First-principles data

La2ScAlO6 in P4/mmm; GGA-PBE; computed smallest valence-to-conduction band gap at the same k-point 2.927 eV
Si₂GeO₆ in C222; HSE06@PBE; computed smallest valence-to-conduction band gap at the same k-point 6.710 eV
MoSSe in P6₃mc, uniaxial [11̄00] strain of +1.6%; PBE+D3(BJ); computed smallest valence-to-conduction band gap at the same k-point 1.527 eV
V₂S₅ (vanadium(V) sulfide) in Pmmn; GGA-PBE; computed smallest valence-to-conduction band gap at the same k-point 0.595 eV
Mg3Sb2 in P-3m1, -1.5% biaxial strain in the (0001) plane; HSEsol; computed smallest valence-to-conduction band gap at the same k-point 1.973 eV
alpha-B in R-3m, +1.5% uniaxial strain along [1-100]; r²SCAN; computed smallest valence-to-conduction band gap at the same k-point 2.169 eV [measured: B (amorphous): smallest direct gap 1.38 eV (film, from spectral dependence of imaginary permittivity, optical constants)]
Ba₂ZrTiO₆ in Pmm2, +1.6% [100] uniaxial strain, lateral dimensions fixed; GGA-PBEsol; computed smallest valence-to-conduction band gap at the same k-point 2.677 eV
ordered Sc₀.₅Al₀.₅N in Cm, (010)-plane biaxial strain: -1%; GGA-PBEsol; computed smallest valence-to-conduction band gap at the same k-point 3.280 eV
WMoSe₂Te₂ in Imm2, uniaxial [001] strain of +2%; PBE+D3(BJ); computed smallest valence-to-conduction band gap at the same k-point 0.908 eV
GaAl₅P₃Sb₃ in Cm; PBE+D3(BJ) (remark: doubtful: the gap is so narrow that the bands may be crossed or inverted); computed smallest valence-to-conduction band gap at the same k-point 0.020 eV
antifluorite sodium monosulfide, biaxially strained by +1.6% in the (001) plane, cell otherwise fixed; GW (G0W0 from PBE); computed smallest valence-to-conduction band gap at the same k-point 4.030 eV
Cd₃Mg₃S₅Te in P3m1, +6.75% [0001]/[11̄00] shear strain; GGA-PBE; computed smallest valence-to-conduction band gap at the same k-point 0.272 eV
cubic barium metatitanate, (001)-plane biaxial strain: +1%; GW (G0W0 from PBE); computed smallest valence-to-conduction band gap at the same k-point 3.098 eV [measured: unstrained BaTiO3 (Pm-3m): band gap 3.41 eV (thermal gap from high-temperature equilibrium conductivity (above 600 C), conductivity minimum vs PO2)]
Na₂SeO in P6̄m2; GW (G0W0 from PBE); computed smallest valence-to-conduction band gap at the same k-point 1.457 eV
SnGe2SiO8 in P2/m, -1% biaxial strain in the (001) plane; GGA-PBEsol; computed smallest valence-to-conduction band gap at the same k-point 1.877 eV
WMo₃S₄Se₄ in P3m1, +5.4% [112̄0]/[11̄00] shear strain; LDA; computed smallest valence-to-conduction band gap at the same k-point 0.585 eV
beta-cristobalite silicon(IV) oxide in I4̄2d, biaxially strained by +1.5% in the (001) plane, cell otherwise fixed; GW (G0W0 from PBE); computed smallest valence-to-conduction band gap at the same k-point 8.746 eV [measured: unstrained SiO2 (P42/mnm): optical gap 8.75 eV (single crystal, 290 K, optical absorption threshold)]
MgSn₂ZnO₄ in P3m1; r²SCAN (remark: doubtful: the gap is so narrow that the bands may be crossed or inverted); computed smallest valence-to-conduction band gap at the same k-point 0.608 eV
K₂Na₂OI₂ in I4/mmm, at p = 2 GPa; GGA-PBEsol; computed smallest valence-to-conduction band gap at the same k-point 1.467 eV
Cs₂TiCl₆ (cesium titanium(IV) chloride) in Fm3̄m, at p = 2 GPa; HSE; computed smallest valence-to-conduction band gap at the same k-point 3.586 eV
Na2Si2O5 in P4/mmm, -0.5% biaxial strain in the (100) plane; HSEsol; computed smallest valence-to-conduction band gap at the same k-point 4.322 eV
Si₂CGe in P4̄m2, uniaxial [110] strain of +1%; LAK; computed smallest valence-to-conduction band gap at the same k-point 0.312 eV
ordered MoS₁.₅Te₀.₅ in P3m1; GGA-PBE; computed smallest valence-to-conduction band gap at the same k-point 0.971 eV
SrAl₂HfO₆ in R32, at p = 3 GPa; HSE06@PBE; computed smallest valence-to-conduction band gap at the same k-point 5.692 eV
GaB₃N₂As₂ in Pmm2; GLLB-SC; computed smallest valence-to-conduction band gap at the same k-point 1.306 eV
Ga₃PAs₂ in Imm2, -2.25% [001] uniaxial strain, lateral dimensions fixed; HSE06@PBE; computed smallest valence-to-conduction band gap at the same k-point 1.474 eV
Ag₂ZnGeS₄ in I4̄, (001)-plane biaxial strain: +1.5%; GLLB-SC; computed smallest valence-to-conduction band gap at the same k-point 2.021 eV [measured: unstrained Ag2ZnGeS4 (tetragonal, I-42m): band gap 2.5 eV]
InSbSTe₂, atomically thin sheet, lattice parameters set to BiSbSTe₂ values; GGA-PBE; computed smallest valence-to-conduction band gap at the same k-point 0.936 eV
NaMnBi in P4/nmm, (110)-plane biaxial strain: -0.75%; TASK; computed smallest valence-to-conduction band gap at the same k-point 1.651 eV
ScGaAl₂N₄ in P4̄2m, (001)-plane biaxial strain: +0.8%; GGA-PBEsol; computed smallest valence-to-conduction band gap at the same k-point 3.282 eV
cinnabar (mercury(II) sulfide) in P3₂21, (101̄0)-plane biaxial strain: -0.75%; PBE+D3(BJ); computed smallest valence-to-conduction band gap at the same k-point 1.226 eV [measured: unstrained HgS (red HgS, P3121): band gap 2.1 eV]
TiVO₃ in R3c, (101̄0)-plane biaxial strain: -1%; r²SCAN; computed smallest valence-to-conduction band gap at the same k-point 0.837 eV